[GGA-PBEsol] La9Ni2Sn3 in P-3m1: cell volume per atom = 29.3 Å3/atom
[rev-vdW-DF2] HfCrN in P4/nmm, +2% uniaxial strain along [001]: electronic DOS in a window of about ±0.2 eV centered on the Fermi energy = 0.508 states/eV per atom
[GGA-PBEsol] cubic O₆Pb₂TaZr in Fm-3m: softest optical mode frequency at q = 0 (negative if unstable) = -79.42 cm^-1
[PET-OMat-S (machine-learned potential)] orthorhombic Al₆Cu₅ in Immm: softest optical mode frequency at q = 0 (negative if unstable) = 59.67 cm^-1
[HSE06 hybrid DFT] ZrNbPd12Sb2 in I4/mmm, +1.6% uniaxial strain along [100], other dimensions held: calculated band-gap energy = 0.00 eV
[r2SCAN meta-GGA] A15 Cr₃Pt in Pm-3n (remark: doubtful: a missing or small moment may come from starting with too little spin, or none): crystallographic density Dx = 11.70 g/cm³, mean nearest-neighbour distance = 2.386 Å, a = 4.636 Å, mean distance between the chromium site and the 14 closest atoms = 2.694 Å [observed: a = 4.706 Å (diffraction)]
[TM] hexagonal MnTe in P6₃/mmc (remark: not the ground state): electronic DOS in a window of about ±0.2 eV centered on the Fermi energy = 0.639 states/eV per atom, mean magnitude of the group velocity on the Fermi surface = 4.387 10⁵ m/s, spin polarisation in the vicinity of the Fermi level = -6.71 %, maximum local spin moment = 3.830 Bohr magnetons [observed: ordered moment = 4.62 μB (for Mn, at 2 K, by neutron diffraction, on a single crystal)]
[r2SCAN meta-GGA] cubic Ga₃Mg in Pm-3m: softest optical mode frequency at q = 0 (negative if unstable) = 100.1 cm^-1